formula, space group, system, method, volume per atom [Å³ per atom], experiment
Ag2 Cd1 Se1 Si1 Te3, No. 8, -, HSE06+D3, 28.5, -
Al1 Li1 Te2, No. 33, -, r2SCAN+rVV10, 29.8, -
rock salt TaC, No. 225, NM calculation, r2SCAN, 11.1, TaC (Fm-3m): volume 11.04 Å³/atom (diffraction)
Nb3 Si2, No. 127, -, r2SCAN, 15.9, -
As1 Hf4 Ir1 Os1 Pd2 Sn2 Te1, No. 160, -, r2SCAN, 20.5, -
Ir2 Sn3, No. 194, -, r2SCAN, 20.6, -
Li1 Sc7 Zn8, No. 221, -, r2SCAN, 18.1, -
Hf2 Rh3 Sm1, No. 123, -, r2SCAN, 18.6, -
Be3 Hg1 Se4, No. 121, -, r2SCAN+rVV10, 19.6, -
Al3 F11, No. 12, -, r2SCAN, 10.8, -
Rb4V2O7, C2/m, -, r2SCAN, 19.2, -
Bi1 F1 P2 Sr5, No. 140, -, r2SCAN, 29.2, -
Cu1 K1 Se3 Te1 Y2, No. 63, -, r2SCAN+rVV10, 26.7, -
Ba3 N28 Si16 Y2 Zr2, No. 6, -, r2SCAN, 11.9, -
C6 Sc6 U1, No. 148, -, r2SCAN, 13.8, -
PbY16Ni15O56, R-3m, -, r2SCAN+U, 10.9, -